First-principles data

In experiments on BN (P-6m2), the optical gap is 5.83 eV (film, 1 layer, UV-vis absorption). HSE06 predicts that a sheet of BN (P-6m2) (3 layers) has a computed electronic band gap of 5.7 eV. PET-OMAD-S (machine-learned potential) gives a neutral P-on-Ga antisite (P_Ga) in ordered In0.75Ga0.25P (Amm2, orthorhombic) (32-atom supercell, referenced to the pure elements) a ΔEf of 2.2 eV. MACE-MPA-0 (machine-learned potential) gives Pb2TiSnO6 (P4mm) a cell volume per atom of 14 Å3/atom. HSE06@PBE predicts that Al2Ga2P3As (Cm) has a computed electronic band gap of 2.2 eV. PBE predicts that a Ga3As2Sb(100) slab (Imm2, orthorhombic) (film thickness 6.2 Å) has a computed smallest direct gap of 0.679 eV. PBE gives a Li-for-Zn substitution (Li_Zn) in ZnCd2Te3 (P3m1, trigonal) (sublattice concentration 1/4) a ΔE_sub of -0.2 eV. SCAN gives an isolated sheet of 3R-WS2 (layer number N = 1) a CBM depth below vacuum of 4.0 eV. PET-OMat-S (machine-learned potential) gives ordered NbAs0.5P0.5 (Imm2, orthorhombic) (remark: without LO-TO splitting) a maximum zone-center phonon frequency (no LO-TO splitting) of 358 1/cm. rSCAN predicts that AuLi3 (Fm-3m, cubic) (remark: doubtful: it includes the strain energy of another functional's geometry) has a formation energy of -0.4 eV per atom. PBEsol predicts that ordered Ga0.5Al0.5N (P3m1, trigonal) has a cell volume per atom of 11 Å3/atom. PBE gives the neutral Zr vacancy (V_Zr) in SnZrBa2O6 (Fm-3m, cubic) (40 atoms/cell) (remark: doubtful: the moment doesn't fit the electron count, so bands are partly filled on this k-mesh) a net spin magnetization integrated over the cell of 3.392 μB and a largest atomic spin magnetic moment of 0.222 μB. rev-vdW-DF2 gives ordered W0.5Mo0.5S2 (Pmmn, orthorhombic) a formation energy of -1.0 eV per atom. revTPSS predicts that the (100) surface of HfSiO4 (P-421m) (9.0 Å film) has a CBM depth below vacuum of 2.6 eV. PBE predicts that an ordered Si0.5Ge0.5(100) slab (Pmma, orthorhombic) (hydrogen-terminated film, 7.9 Å thick) has a z_max − z_min of the non-H nuclei in the slab of 5.941 Å and a shortest distance between non-H atoms of 2.359 Å. PBEsol predicts that a N-for-C substitution (N_C) in Al2CO (P-6m2, hexagonal) (sublattice concentration 1/8) has a computed largest gap near EF of 1.670 eV and a computed HOMO-LUMO gap of 0.000 eV. PBE gives CuO (P42/mmc, tetragonal) a N(E) within ~0.4 eV of EF of 0.575 states/eV per atom. PBEsol gives the (010) surface of HfZrO4 (P21/m) (7.2 Å film) a CBM depth below vacuum of 2.4 eV. mBJ gives ordered MgSi0.75Ge0.25N2 (P1, triclinic) a harmonic average of the effective mass of holes over crystal directions of 1.868 mₑ. optB86b-vdW gives a Hf-for-Sc substitution (Hf_Sc) in Sn2Sc (I41/amd, tetragonal) (doped with 25% hafnium) a N(E) within ~0.4 eV of EF of 0.435 states/eV per atom. r2SCAN+D3(BJ) predicts that a Zn-for-Cu substitution (Zn_Cu) (site 2 of 2) in ordered CuIn0.75Al0.25O2 (P2/m, monoclinic) (doped with 25% zinc) has a computed HOMO-LUMO gap of 0.000 eV. PW91 gives a sheet of MoSeTe (P3m1) (4 layers) (remark: doubtful) a WF of 4.1 eV. SevenNet-l3i5 (machine-learned potential) gives a Zn-for-In substitution (Zn_In) in InSc2N3 (P-3m1, trigonal) (sublattice concentration 1/6) a ΔE_sub of 0.2 eV. PBEsol predicts that a N-for-O substitution (N_O) (site 1 of 6) in VTi5O10 (Amm2, orthorhombic) (doped with 10% nitrogen) has a N(E) within ~0.4 eV of EF of 0.448 states/eV per atom, a spin polarization near the Fermi level of 23.31 %, a net spin magnetization integrated over the cell of 2.36 μB and a largest atomic spin magnetic moment of 1.500 μB. r2SCAN+rVV10 predicts that an isolated sheet of CdCl2-type CoCl2 (4 ML) has a total magnetic moment per atom of 1.0 μB per atom.